crystal	space group	system	lab value	theory	remark	result
Ba₂FeO₆V	No. 25	(100) in-plane biaxial strain of -1.5%	-	PBEsol	-	net magnetic moment 0.37 μB per atom
MnW₃	No. 223	with the lattice vectors of W₃Re	-	revPBE	-	density of states within about 0.2 eV of the Fermi level 1.006 states/eV per atom; spin polarisation near the Fermi level 52.14 %; largest spin moment on one atom 1.714 μB
S₃SeSnV	No. 156	-	-	LDA	-	density of states within about 0.2 eV of the Fermi level 0.420 states/eV per atom; spin polarisation near the Fermi level 69.65 %; largest spin moment on one atom 1.011 μB
SrCaMg4Sb4	P2/m	-	-	PET-OMat-S (machine-learned potential)	-	volume 29.8 Å³ per atom
AgVTe2	R-3m	on the lattice of AgSbTe2	-	SCAN	-	density of states within about 0.2 eV of the Fermi level 0.779 states/eV per atom; mean Fermi velocity 2.171 10⁵ m/s; spin polarisation near the Fermi level 70.19 %; largest spin moment on one atom 2.461 μB
Tl3SbS3	R3m	+2.25% shear strain between [0001] and [1-100]	unstrained Tl3SbS3 (R3m): electron mass = 0.12 m_e (10 K, from exciton line shapes in wavelength-modulated reflection)	r2SCAN	doubtful: the k-points may have missed a band edge, or a crossing of bands	mean electron effective mass 0.39 electron masses
Co3ZnF8	P2/m	-	-	PET-OMat-S (machine-learned potential)	-	bulk modulus 97 GPa
Co₃Ge₂SiTi₃	No. 174	-	-	WC	-	density of states within about 0.2 eV of the Fermi level 0.767 states/eV per atom
Ge₂NiRu	No. 4	(010) in-plane biaxial strain of -1.6%	-	PBEsol	-	longest distance from Ru to its first shell of neighbours 3.003 Å; strain normal to the (010) plane 2.018 %
Ruddlesden–Popper potassium tetrafluoronickelate(II)	-	-	volume = 15.06 Å³/atom (diffraction)	PBEsol	-	volume 14.7 Å³ per atom
rutile-type zirconia	No. 136	-	ZrO2 (phase not stated): static permittivity = 25 (gate dielectric)	PBE	-	static dielectric constant 41.1
rutile tin dioxide	-	-	band gap = 3.5 eV (n-type electrode)	PBEsol	-	calculated smallest direct gap 1.006 eV
wurtzite InP	P63mc	-	InP (P63mc): electron mass = 0.078 m_e (nanostructure, along c, magneto-photoluminescence up to 29 T)	PBEsol	-	mean electron effective mass 0.05 electron masses
O₄Sn₃Zn	No. 99	under 1 GPa	-	rev-vdW-DF2	-	calculated smallest direct gap 1.613 eV
SnTe₂ (tin ditelluride)	No. 186	-	-	PBE+D3(BJ)	-	bulk modulus 48 GPa
CoFe₂Pt₂	No. 107	-	-	r2SCAN	-	volume 13.3 Å³ per atom